Computed values

We ran PBE+U on V3NiCaO8 in R-3m, rhombohedral and found that its largest spin moment on one atom is 1.770 μB.

We ran r2SCAN on Mn2PbRb3F9 in P4/mmm, tetragonal and found that its largest spin moment on one atom is 4.620 μB.

We ran PBE+U on Fe3V4NaO12 in R-3, rhombohedral and found that its largest spin moment on one atom is 3.710 μB.

When Sn3Au8EuSr2 in Pnnm, orthorhombic is calculated with PBE+U, the largest spin moment on one atom is 6.740 μB.

When CoMgO2 in Pmmm, orthorhombic (ε_biax = +2% in the (100) plane) is calculated with LDA, the largest spin moment on one atom is 2.235 μB, the energy relative to the unstrained cell is 7.861 meV/atom and the mean in-plane stress, positive in tension is 7.605 GPa.

When NiLi2NaF6 in P21/c, monoclinic is calculated with PBE+U, the largest spin moment on one atom is 2.330 μB.

As measured, Fe3PO7 (R3m) has an ordered moment of 4.14 μB (for Fe, at 4.5 K, by neutron diffraction, on a powder). When grattarolaite (Fe3PO7) in R3m (-1.5% biaxial strain in the (0001) plane) is calculated with PBE (remark: not the ground state), the largest spin moment on one atom is 3.957 μB.

When Co2NbOsO7 in Cc is calculated with PBE+U, the largest spin moment on one atom is 2.670 μB.